Simulation summary

Formula; Symmetry; Case; expt.; Method; Remark; Result
cubic GeIrMnRu(110) slab; F-43m; 6.3 Å film; -; DFT-HSE06; doubtful: it includes the strain energy of another functional's geometry; surface energy per unit area 2.0 J m-2
tetragonal BiSn4Te5; I4/m; substitutional Se on the Te site (next to 1 Bi and 5 Sn), 1 in 15; -; DFT-PBEsol; -; substitutional energy -0.2 eV
rhombohedral Mo3Ta2(0001) slab; R-3m; 18.5 Å film; -; DFT-HSE06; -; near-Fermi-level density of states (DOS, window half-width ≈ 0.2 eV) 0.516 states/eV per atom
CoNi4Si10; C2/m; -; -; DFT-r2SCAN; -; "lattice parameter a 6.560 Å; unit-cell edge length b 3.785 Å; c-axis lattice parameter 15.63 Å"
tetragonal AlCs2H5; P4/mmm; -; -; DFT (LDA); doubtful: it includes the strain energy of another functional's geometry; E_form -0.4 eV/atom
orthorhombic Al2AsInSb2; Imm2; -; -; DFT-HSE06; -; volume 29 Å^3/atom
RuIrCo3; Imm2; -; -; SevenNet-0 (machine-learned potential); -; lowest optical-branch frequency at the BZ center (negative for an imaginary mode) 68.17 1/cm
triclinic CuN3C3H4Cl; P-1; neutral Cu-on-C antisite defect (site 1 of 3), 24-atom cell, from the pure elements; -; HSE06+D3(BJ); doubtful: it includes the strain energy of another functional's geometry; E_form 3.7 eV
orthorhombic aurous iodide; Cmme; substitutional Cl on the I site, 1 in 16; -; r2SCAN+D3(BJ); -; "lattice parameter a 5.814 Å; unit-cell edge length b 6.193 Å; c-axis lattice parameter 7.164 Å; mean dopant–neighbour distance over the 2 closest atoms 2.393 Å; relative change in mean atomic volume -1.062 %"
cubic K2O6RuSc; Fm-3m; substitutional La on the Sc site, 1 in 4; -; DFT-r2SCAN; doubtful; substitutional energy 2.1 eV
cubic Cu2GaMn(110) slab; Fm-3m; 8.3 Å film; -; DFT-r2SCAN; doubtful; spin polarization around the Fermi energy -19.73 %
trigonal AgCuIn2Ni2(11-20) slab; P3m1; 8.7 Å film; -; DFT (LDA); -; computed band gap 0.0 eV
MnFePt3Ni3; P-4m2; -; -; DFT-PBEsol; -; "near-Fermi-level density of states (DOS, window half-width ≈ 0.4 eV) 0.790 states/eV per atom; spin polarization around the Fermi energy -10.95 %; highest spin moment of any atom 3.565 μ_B"
orthorhombic Cl5IRu2; Amm2; neutral Ru vacancy, 32-atom cell; -; r2SCAN+D3(BJ); -; near-Fermi-level density of states (DOS, window half-width ≈ 0.4 eV) 0.797 states/eV per atom
rhombohedral BaGe7P12; R-3; -; a = 12.631 Å (powder X-ray diffraction); DFT-r2SCAN; -; "lattice parameter a 12.73 Å; c-axis lattice parameter 9.331 Å"
orthorhombic Br3FeTl(001) slab; Pnma; 22.6 Å film; -; DFT-HSE06; -; magnetization M 0.8 μB per atom
tetragonal Ag2GeMgO4(100) slab; I-4; 7.5 Å film; -; HSE12s; doubtful: it includes the strain energy of another functional's geometry; surface energy per unit area 1.1 J m-2
hexagonal CCr2N3W2; P-6m2; substitutional Si on the C site, 1 in 4; -; DFT-r2SCAN; doubtful; substitutional energy 1.4 eV
tetragonal tantalum tetratelluride; P4/mcc; -; -; r2SCAN+rVV10; doubtful: it includes the strain energy of another functional's geometry; E_form -0.3 eV/atom
orthorhombic Ba2CuO3; Immm; substitutional Hf on the Ba site, 1 in 10; -; PET-OMat-S (machine-learned potential); -; substitutional energy -2.8 eV
triclinic MoTi5(110) slab; P-1; 7.9 Å film; -; DFT-r2SCAN; -; "mean distance to the closest neighbouring atom 2.568 Å; film thickness measured between the outermost atomic centers 6.712 Å; smallest interatomic separation 2.365 Å"
In4AlP3Sb2; Imm2; -; -; DFT-HSE06; -; computed band gap 0.7 eV
rhombohedral O6SnSr4; R-3c; substitutional Sb on the Sn site, 1 in 4; -; DFT-PBEsol; -; substitutional energy 1.9 eV
monoclinic GeNi2PdPtSi3; Pm; -; -; DFT-r2SCAN; -; volume 14 Å^3/atom